Computed values

r2SCAN+D3(BJ)-ATM predicts that Tl3BO3 (P63/m) (remark: doubtful: it includes the strain energy of another functional's geometry) has an E_f of -1.5 eV/atom. mBEEF predicts that TaTiWMo (F-43m) has an E_f of -0.1 eV/atom. SevenNet-0 (machine-learned potential) gives SrPd2SiAs (I4mm) an E_f of -0.8 eV/atom. r²SCAN predicts that CdHg2ZnTe4 (P-4m2) has an E_f of -0.4 eV/atom. AM05 gives Ba4SbTe2Cl (I4/mmm) an E_f of -1.7 eV/atom. HSE predicts that Pb4ZnS5 (R-3m) has an E_f of -0.5 eV/atom. r²SCAN gives Pb3O4 (Pbam) an E_f of -1.1 eV/atom. Experiment gives Pb3O4 (P42/mbc) a formation enthalpy of -718.6 kJ/mol, or -1.064 eV/atom (298 K, Kubaschewski thermochemical tables). MS-PBEl gives LuNiSiN (P4/nmm) (remark: doubtful: it includes the strain energy of another functional's geometry) an E_f of -1.0 eV/atom. DFT-LDA predicts that ZnMoN2 (P63/mmc) has an E_f of -0.6 eV/atom. DFT-LDA gives Hf3TiC4 (Pmmm) (remark: doubtful: it includes the strain energy of another functional's geometry) an E_f of -0.9 eV/atom. SevenNet-0 (machine-learned potential) predicts that CaLaPdCu (Amm2) has an E_f of -0.5 eV/atom. DFT-LDA predicts that HfTiMoPt (P4mm) has an E_f of -0.6 eV/atom. SevenNet-0 (machine-learned potential) gives In2Si2O7 (P21/c) an E_f of -2.3 eV/atom. RPA@r2SCAN gives Hf2PSe2 (R-3m) an E_f of -1.4 eV/atom. GGA-PBEsol predicts that CaMgCu (I4mm) has an E_f of 0.0 eV/atom. GGA-PBEsol gives MgYAlSn2 (P3m1) an E_f of -0.4 eV/atom.